First-principles data

(0 0 1) NaO3Cl surface (P21/m), 6.2 Å film
functional: vdW-DF-C09
calculated VBM–CBM gap: 4.97 eV

(1 0 0) Cu3BrI2 surface (Imm2), 4.2 Å film
functional: HSE06
calculated VBM–CBM gap: 3.22 eV

TaHfSe4 (P2/m), ultrathin sheet, 1 layer
functional: PBE+D3(BJ)
calculated VBM–CBM gap: 0.00 eV

(0001) BaSn3 surface (P63/mmc), 10.8 Å film
functional: PBE+D3(BJ)
calculated VBM–CBM gap: 0.00 eV
experiment: bulk BaSn3 (P63/mmc): band gap 0 eV (metallic, no gap)

PtS2 (P-3m1), ultrathin sheet, 2 layers
functional: PBEsol
calculated VBM–CBM gap: 0.78 eV
experiment: PtS2 (1T layered, P-3m1): band gap 1.03 eV (few layers, film, 3.8 nm, 77 K, STS)

Hf2SnS3Se3 (Cm)
functional: PBE
calculated VBM–CBM gap: 0.26 eV

Hf2CSi (Pmn21), (100) surface, 9.6 Å film
functional: RPBE
calculated VBM–CBM gap: 0.00 eV

PbSO3 (P21/m)
functional: r²SCAN
calculated VBM–CBM gap: 3.78 eV

BeZnS2 (P-4m2)
functional: TPSS
calculated VBM–CBM gap: 3.26 eV

(0 1 0) W3MoSi8 surface (Immm), 7.9 Å film
functional: PBE
calculated VBM–CBM gap: 0.00 eV

(1 0 0) SnGeO4 surface (P-421m), 9.2 Å film
functional: HSE06@PBE
calculated VBM–CBM gap: 3.30 eV

cubic diamond (C), (1 1 1) surface, 4.1 Å film, hydrogen-capped
functional: PBE
calculated VBM–CBM gap: 3.91 eV
experiment: bulk C (diamond, Fd-3m): band gap 5.5 eV (300 K)

Li3PS4 (I-42m)
functional: LDA
calculated VBM–CBM gap: 2.66 eV

Bi2SbAsSeTe5 (Pm)
functional: HSE06@PBE
calculated VBM–CBM gap: 0.30 eV

Re2AlB2 (Cmmm)
functional: r²SCAN
calculated VBM–CBM gap: 0.00 eV

Zn3Cd5S4Se2Te2 (Cm)
functional: HSE06@PBE
calculated VBM–CBM gap: 1.02 eV

GeSiP2 (Cm), ultrathin sheet, 1 layer
functional: PBE+D3
calculated VBM–CBM gap: 1.74 eV

alpha-CsPbI3 (Pm-3m)
functional: r²SCAN
calculated VBM–CBM gap: 1.71 eV

MgHf2O5 (Cmcm)
functional: PBE0@PBE
calculated VBM–CBM gap: 7.22 eV

WS2 (P63/mmc)
functional: PBEsol
calculated VBM–CBM gap: 0.85 eV
experiment: band gap 1.4 eV (indirect, bulk)

IrCoAl2 (Fm-3m), (110) surface, 12.4 Å film
functional: PBEsol
calculated VBM–CBM gap: 0.00 eV

ScGaAlN3 (I4mm)
functional: SCAN
calculated VBM–CBM gap: 1.21 eV

(0 0 1) scheelite-type KO4I surface, 6.5 Å film
functional: LDA
calculated VBM–CBM gap: 2.76 eV

Cs2PbCdBr3Cl3 (Pmmm)
functional: HSE06@PBE
calculated VBM–CBM gap: 1.79 eV